DFT results

| Crystal | Symmetry | System | measured | Theory | Remark | Result |
|---|---|---|---|---|---|---|
| In$_{3}$Zn$_{2}$AlPt$_{3}$Ba$_{3}$ | Cm, no. 8 | - | - | hybrid DFT (HSE06) | - | formation enthalpy -0.68 eV/atom |
| 2H-WSe$_{2}$ | - | - | thermal conductivity = 2.45 W/(m K) (along c, 295 K, time-domain thermoreflectance), thermal conductivity = 40 W/(m K) (in the basal plane, 295 K, time-domain thermoreflectance), thermal conductivity = 2.2 W/(m K) (along c, 295 K, time-domain thermoreflectance) | PET-OMat-S+D3(BJ) (machine-learned potential) | - | isotropic average of the lattice thermal conductivity tensor at 300 K 33.35 W m⁻¹ K⁻¹; lattice contribution to the thermal conductivity normal to the c axis at 300 K 48.85 W m⁻¹ K⁻¹; κ$_{L}$,c(300 K) 2.340 W m⁻¹ K⁻¹; κ$_{l}$,avg (300 K, no isotope scattering) 36.36 W m⁻¹ K⁻¹ |
| SrCr2Sb2 | P-3m1 | - | - | DFT (r2SCAN) | - | magnetic moment per atom 1.60 μB/atom |
| SiSe2 | Ibam | at 6 GPa | - | DFT (LDA) | - | lowest ω$_{opt}$(Γ) (< 0 if imaginary) 90.60 cm^-1 |
| Al$_{4}$CO$_{4}$ | Cmc2$_{1}$, no. 36 | +2.25% uniaxial strain along [001] | - | DFT-PBEsol | without LO-TO splitting | highest phonon wavenumber at q = 0 (without LO–TO splitting) 886 cm^-1 |
| MgSiPSb | I2$_{1}$2$_{1}$2$_{1}$, no. 24 | - | - | evGW@r2SCAN | - | calculated VBM–CBM gap 1.54 eV |
| IrMnSrP$_{2}$ | I-4m2, no. 119 | - | - | PET-OMat-S (machine-learned potential) | - | formation enthalpy -0.85 eV/atom |
| TaTiMo2 | Cmmm | - | - | PET-OMat-S (machine-learned potential) | - | bulk modulus 191 GPa |